Simulation summary

CrRu2ZnGa in Pmmn, 2:2 superlattice
functional: PBEsol+DMFT
largest lasting moment of a d shell in the paramagnet: 1.181 μB
largest instantaneous moment of a d shell: 2.344 μB
mass enhancement of the quasiparticles: 2.041

LaYScGaC in Pmmm, 3:3 superlattice
functional: DFT-PBEsol
volume: 22 Å³/atom

AgHgGa2O4 in P-6m2
functional: WC
computed band gap: 0.0 eV

LiAuS in Cmcm
functional: DFT (r2SCAN)
hole mass (harmonic mean over directions): 0.488 m_e

ZrTiNb4Cd2 in Pmmm, 2:2 superlattice
functional: DFT (r2SCAN)
formation energy: 0.1 eV/atom

MoRh2Al3 in P4/mmm
functional: SevenNet-l3i5 (machine-learned potential)
remark: doubtful: it relaxed to a cell whose proportions differ from the given one's by over 8%
formation energy: -0.8 eV/atom

MoWIrPt5 in Amm2, 1:1 superlattice
functional: DFT-PBEsol
density of states within about 0.4 eV of the Fermi level: 0.812 states/eV per atom

3R-NbS2 in R3m
functional: GFN1-xTB (tight binding)
remark: doubtful: it relaxed to a cell whose proportions differ from the given one's by over 8%
computed band gap: 0.0 eV
observed: NbS2 (P63/mmc): band gap = 0 eV (a metal, no gap)

CdHgC2N4 in R-3m, 2:2 superlattice
functional: DFT-PBEsol
volume: 13 Å³/atom

PtCu3 in I4/mmm
functional: BLYP
density of states within about 0.4 eV of the Fermi level: 0.296 states/eV per atom

IrRh2Ga3 in P4/mmm
functional: DFT-PBEsol
volume: 14 Å³/atom

MoPt2 in I4/mmm
functional: EAM (force field)
volume: 15 Å³/atom
observed: MoPt2 (Immm): volume = 15.06 Å³/atom (diffraction)